GW (G0W0 from PBE) gives ordered Mg0.5Zn0.5O (space group P3m1, no. 156) (+1.6% strain applied along the [0001] axis) a theoretical band gap of 3.36 eV. Measurements on Mg0.5Zn0.5O (alloy) find a band gap of 4.5 eV (film, metastable solid solution).

PBEsol gives CoPt3Ge2Si2 (space group P4mm) a theoretical band gap of 0.00 eV.

optB88-vdW gives chalcopyrite copper gallium telluride a theoretical band gap of 0.00 eV. In experiments on it, the band gap is 1.23 eV (chalcopyrite).

PBEsol predicts that ordered Cd0.75Zn0.25S (space group Cmmm, no. 65) (remark: doubtful: the gap is so narrow that the bands may be crossed or inverted) has a theoretical band gap of 0.10 eV.

PBEsol gives Pb2HfZrO6 (space group P4mm, no. 99) (+0.8% (110) biaxial strain) a theoretical band gap of 2.13 eV.

PBEsol predicts that Al2GeSiO7 (space group Cm) has a theoretical band gap of 3.68 eV.

r2SCAN gives tungsten triselenide (space group P4/ncc, no. 130) a theoretical band gap of 0.47 eV.

PBE predicts that ordered Hf0.6Zr0.4N (space group R-3m, no. 166) (-3% strain applied along the [010] axis) has a theoretical band gap of 0.00 eV.

r2SCAN predicts that Ba3ZrHf2O9 (space group Cmmm, no. 65) has a theoretical band gap of 3.91 eV.

PBE+D3(BJ) predicts that Ga2TeSe (space group P-6m2) (+0.8% uniaxial strain along [1-100]) (remark: doubtful: the gap is so narrow that the bands may be crossed or inverted) has a theoretical band gap of 0.10 eV. Measurements on GaTe0.5Se0.5 (alloy, monoclinic, C2/m) find a band gap of 1.8 eV (nanostructure, photoluminescence).

B3LYP predicts that sodium oxide (space group Fm-3m, no. 225) has a theoretical band gap of 3.71 eV.

PBEsol gives PtPdNi2Si4 (space group Pm, no. 6) (+2% (001) biaxial strain) a theoretical band gap of 0.00 eV.